PET-MAD-S 1.6 (machine-learned potential) gives TaWSi4 in Cmmm (remark: without LO-TO splitting) a highest zone-center phonon of 389 cm⁻¹.
Experiment gives InN (F-43m) a highest zone-centre phonon of 457 cm⁻¹ (film, Raman scattering). PBEsol predicts that wurtzite InN in P63mc (remark: without LO-TO splitting) has a highest zone-center phonon of 561 cm⁻¹.
PBEsol gives ordered ZnTe0.25Se0.75 in P-43m (remark: without LO-TO splitting) a highest zone-center phonon of 205 cm⁻¹.
Stillinger-Weber (force field) predicts that Hg3ZnTe4 in P-4m2 (-1.2% biaxial strain in the (001) plane) (remark: without LO-TO splitting) has a highest zone-center phonon of 259 cm⁻¹.
PBE predicts that rhombohedral lanthanum gallium oxide (remark: without LO-TO splitting) has a highest zone-center phonon of 672 cm⁻¹.
RPBE gives Na3As-type trisodium antimonide (under biaxial strain of +1.6% in the (0001) plane, other dimensions fixed) (remark: without LO-TO splitting) a highest zone-center phonon of 190 cm⁻¹.
When PbTe (Fm-3m) is measured, the highest zone-centre phonon is 31.7 cm⁻¹ (a transverse optical mode, at 300 K). LDA predicts that PbTe in P63/mmc (remark: without LO-TO splitting) has a highest zone-center phonon of 111 cm⁻¹.
PBEsol predicts that Sr2TiPbO6 in Fm-3m (remark: without LO-TO splitting) has a highest zone-center phonon of 793 cm⁻¹.